Simulation summary

| crystal | symmetry | case | method | remark | result | measured |
|---|---|---|---|---|---|---|
| beta-cobalt aluminide | - | -1.5% biaxial strain in the (001) plane | r2SCAN meta-GGA | - | computed band-gap energy 0.0 eV | unstrained CoAl (Pm-3m): band gap 0 eV (metallic, no gap) |
| Al2BP3 | I-4m2 | +1% uniaxial strain along [100], other dimensions held | DFT-LDA | - | me* 0.33 m_0 | - |
| rock-salt barium telluride | Fm-3m | -1% biaxial strain in the (001) plane | WC | doubtful | me* 0.33 m_0 | - |
| LaSc3As4 | Pm-3m | - | optB88-vdW | - | average volume per atom 23 Å3/atom | - |
| TiMo2 | I4/mmm | - | DFT (PBEsol) | - | C13 127.8 GPa; C33 344.1 GPa; C44 73.20 GPa; ħω_p (directional average) 6.375 eV; free-carrier plasma energy in the ab plane 7.105 eV; free-carrier plasma energy in the c direction 4.579 eV | - |
| white tin (tin) | - | +4.5% biaxial strain in the (001) plane | DFT (PBE) | - | free-carrier plasma energy in the c direction 8.245 eV; bulk resistivity × MFP, directional mean 8.217 10⁻¹⁶ Ω m²; ρλ perpendicular to the c-axis 7.717 10⁻¹⁶ Ω m²; ρ0λ along c 9.440 10⁻¹⁶ Ω m² | - |
| Ba2RuTaO6 | Fm-3m | - | MACE-MPA-0 (machine-learned potential) | - | lowest optical phonon frequency at Γ (imaginary shown as negative) 116.0 cm⁻¹ | - |
| B3 zinc oxide | - | -1% biaxial strain in the (001) plane | DFT (PBEsol) | - | ν_VRH 0.383; polycrystalline longitudinal sound velocity 5.901 km s⁻¹; speed of sound (shear waves, polycrystal) 2.571 km s⁻¹; Debye temperature (elastic) 380.6 K | unstrained ZnO (P63mc): Poisson's ratio 0.34, Debye temperature 440 K (calorimetric, adiabatic calorimetry below 20 K); unstrained ZnO (hexagonal, point group 6mm, P63mc): longitudinal speed of sound 6400 m/s (single crystal, extensional mode); unstrained ZnO (wurtzite, P63mc): transverse speed of sound 2945 m/s |
| boron nitride (BN) | F-43m | +2% biaxial strain in the (001) plane, other dimensions held | HSE06@PBE | - | computed Eg^dir 10.21 eV | BN (hexagonal (layered), P63/mmc): smallest direct gap 6.42 eV (film, 300 K, photocurrent excitation spectroscopy) |
| 2H-SiC | P63mc | +3% biaxial strain in the (0001) plane | DFT (PBEsol) | - | incompressibility 178 GPa | unstrained SiC (phase not stated): bulk modulus 214 GPa (ceramic, armour-grade tile, density 3.152 g/cm3, ultrasonic) |
| zinc-blende gallium antimonide | - | -2% biaxial strain in the (001) plane | DFT (PBEsol) | - | speed of sound (shear waves, polycrystal) 2.342 km s⁻¹; Debye temperature (elastic) 256.1 K | unstrained GaSb (F-43m): transverse speed of sound 2.52 km/s, Debye temperature 266 K (referred to 0 K) |
| shandite-type Ni3Sn2S2 | - | +2.4% uniaxial strain along [0001] | DFT-LDA | - | density of states within about 0.2 eV of the Fermi energy 0.553 states/eV per atom; strain-induced change in total energy 4.021 meV/atom; σ_uniaxial (tensile > 0) 3.176 GPa | - |
| Mg3ZnTe4 | P-43m | - | DFT (PBEsol) | - | polycrystalline shear modulus in the Voigt-Reuss-Hill approximation 13.63 GPa; E_Hill 36.69 GPa; highest zone-center phonon frequency of the computed cell 273.6 cm⁻¹; energy relative to the composition-weighted average of ZnTe and MgTe in their F-43m forms 13.32 meV/atom; ν_VRH 0.346; polycrystalline longitudinal sound velocity 3.702 km s⁻¹ | - |
| cubic cadmium telluride | - | - | DFT (PBEsol) | - | lattice constant a 6.493 Å; ρ 5.823 g cm⁻³; average nearest-neighbour interatomic distance 2.812 Å; minimum first-shell distance around Te 2.812 Å; maximum first-shell Te–neighbour separation r_max 2.812 Å | a = 6.46 Å (diamond-like), density 5.87 g/cm³ (zincblende) |
| SrMg2Si2 | P-3m1 | - | r2SCAN meta-GGA | - | average volume per atom 26 Å3/atom | - |
| ceria (cerium dioxide) | Fm-3m | -1.5% biaxial strain in the (001) plane | WC | doubtful | me* 3.14 m_0 | - |
| CuAu-ordered Ga2PAs | P-4m2 | -1% biaxial strain in the (001) plane | DFT-LDA | - | average volume per atom 21 Å3/atom | - |
| fcc iridium | Fm-3m | - | DFT (PBEsol) | - | C44 285.8 GPa; ħω_p (directional average) 10.75 eV; bulk resistivity × MFP, directional mean 3.671 10⁻¹⁶ Ω m²; ν_VRH 0.238; polycrystalline longitudinal sound velocity 5.609 km s⁻¹; speed of sound (shear waves, polycrystal) 3.290 km s⁻¹ | C44 256 GPa (fcc, 298 K), Poisson's ratio 0.26 (fcc, 298 K, annealed), longitudinal speed of sound 5.32 km/s (polycrystal), transverse speed of sound 3.145 km/s (298 K, quasi-isotropic); Ir (Fm-3m): product of resistivity and mean free path 3.8 10⁻¹⁶ Ω m² (film, 295 K, by Fuchs' model, Fuchs-Sondheimer fit of resistivity against thickness) |
| PdAl | P213 | - | optB86b-vdW | - | density of states within about 0.2 eV of the Fermi energy 0.246 states/eV per atom | - |
| Ga2AlSb3 | I-4m2 | - | DFT (PBEsol) | - | orientationally averaged effective hole mass (harmonic average) 0.064 m_0 | - |
| hexagonal lanthana | P-3m1 | +1% uniaxial strain along [11-20] | HSE06@PBE | - | computed band-gap energy 5.7 eV | unstrained La2O3 (P-3m1): band gap 6.0 eV |
| B2 MgTl | Pm-3m | - | DFT (PBE) | - | average volume per atom 26 Å3/atom | volume 23.88 Å³/atom (diffraction) |
| niobium phosphide (NbP) | P-6m2 | - | DFT-LDA | - | average volume per atom 15 Å3/atom | - |
| Mg2Ni3N | R-3m | - | SevenNet-0 (machine-learned potential) | - | average volume per atom 11 Å3/atom | - |